formula & symmetry & system & measured & functional & result \\
\hline
orthorhombic Cd3SSe2 & Immm & - & - & HISS & calculated Eg (direct) 0.782 eV \\
tetragonal AgZnSbO4 & I-4 & - & - & HSE06 & calculated Eg (direct) 2.287 eV \\
RbAlF4 & P4/mmm & - & - & r²SCAN+SOC & calculated Eg (direct) 8.456 eV \\
hexagonal Ca3As2P & P-62m & uniaxial [0001] strain of -1.5% & - & r2SCAN & calculated Eg (direct) 1.381 eV \\
In3Ga2P2Sb3 & C2 & +1.6% biaxial strain in the (010) plane, other dimensions held & - & evGW@r²SCAN & calculated Eg (direct) 0.647 eV \\
orthorhombic SiO2 & C2221 & uniaxial [001] strain of +3% & unstrained SiO2 (P42/mnm): optical gap = 8.75 eV (single crystal, 290 K, optical absorption threshold) & PBEsol0 & calculated Eg (direct) 8.185 eV \\
rhombohedral Sb2Se2Te & R3m & ε = -3% along [0001], all other strain components zero & - & OFR2 & calculated Eg (direct) 0.350 eV \\
SrS & R3m & - & SrS (phase not stated): smallest direct gap = 4.83 eV (2 K, at X) & rSCAN & calculated Eg (direct) 3.489 eV \\
rhombohedral ZnAlSbTe & R3m & - & - & HSE06 & calculated Eg (direct) 2.026 eV \\
monoclinic KBr2 & C2/m & (100) in-plane biaxial strain of +1.5% & - & HSE06 & calculated Eg (direct) 3.418 eV; energy difference ΔE with respect to the unstrained lattice 0.244 meV per atom; average in-plane normal stress (+ tensile, − compressive) 0.179 GPa \\
trigonal Mg2Zn2SSe3 & P3m1 & uniaxial [11-20] strain of -1% & - & B1WC & calculated Eg (direct) 2.548 eV \\
orthorhombic GeO & Imm2 & at a pressure of 1 GPa & - & r2SCAN & calculated Eg (direct) 2.578 eV \\